DFT results

OFR2 run on Nb4AlGeC2 (P-6m2) (remark: doubtful: it includes the strain energy of another functional's geometry) finished: ΔE_f = -0.61 eV per atom
hybrid DFT (HSE06) run on ZnAt2 (#122), neutral At-on-Zn antisite, 30-atom supercell finished: average outward displacement of the defect's nearest neighbors = 0.626 angstrom, maximum atomic displacement in the host lattice = 0.638 angstrom
DFT (r2SCAN) run on Ir4ScLa2Sb3 (#21) finished: density of states within about 0.4 eV of the Fermi energy = 0.578 states/eV per atom
HISS run on α-cristobalite SiO2, Pd on the Si site, on 1 of 8 sublattice sites (remark: doubtful) finished: theoretical largest E_g near the Fermi energy = 2.550 eV; vs observed: undoped SiO2 (amorphous): band gap 8.8 eV (photoconductivity threshold taken as the gap)
DFT (PBEsol) run on TlKTe5 (#8), Ca on the K site, on 1 of 4 sublattice sites finished: density of states within about 0.4 eV of the Fermi energy = 0.240 states/eV per atom
EAM (force field) run on PtPd3Co8Ni4 (#156) finished: K_0 = 179 GPa
PET-OMat-S (machine-learned potential) run on ordered In0.2Al0.8Sb (#82) finished: K_0 = 46 GPa
DFT (PBEsol) run on NpNaCO5 (#31) finished: cell volume per atom = 14.4 Å3/atom; vs observed: volume 14.16 Å³/atom (diffraction)
AM05 run on Al4CuRu (#139), Ag on the Ru site, on 1 of 4 sublattice sites finished: density of states within about 0.4 eV of the Fermi energy = 0.402 states/eV per atom
DFT (r2SCAN) run on Sn3Pb3SSe5 (#156), Bi on the Sn site (site 2 of 3), on 1 of 12 sublattice sites finished: lattice parameter along the a axis = 4.290 angstrom, lattice constant c = 21.15 angstrom, average distance from the dopant site to its 6 nearest neighbors = 2.941 angstrom, change in average atomic volume = -0.226 %
hybrid DFT (HSE06) run on MgHgZn4S6 (P3m1), neutral S vacancy (site 2 of 6), 36-atom cell finished: average outward displacement of the defect's nearest neighbors = -0.079 angstrom, maximum atomic displacement in the host lattice = 0.700 angstrom
r2SCAN+SOC run on ZrAg2Rb2S2Se2 (#5), Ti on the Zr site, on 1 of 4 sublattice sites (remark: doubtful: it includes the strain energy of another functional's geometry) finished: ΔE_sub = 0.44 eV
DFT (r2SCAN) run on CaV2Ga4 (I4/mmm), neutral Ca-on-Ga antisite, 28-atom cell finished: density of states within about 0.4 eV of the Fermi energy = 0.693 states/eV per atom
DFT (PBEsol) run on Rh3Ga (Pmmn), (100) surface, 8.7 Å film finished: vacuum work function = 4.95 eV
SevenNet-0 (machine-learned potential) run on Ga2Mg5Ca (#71) (remark: doubtful: it relaxed to a cell whose proportions differ from the given one's by over 8%) finished: ΔE_f = -0.19 eV per atom
DFT (PBEsol) run on Zr3Hf3C4N2 (#164), S on the N site, on 1 of 6 sublattice sites finished: ΔE_sub = 1.48 eV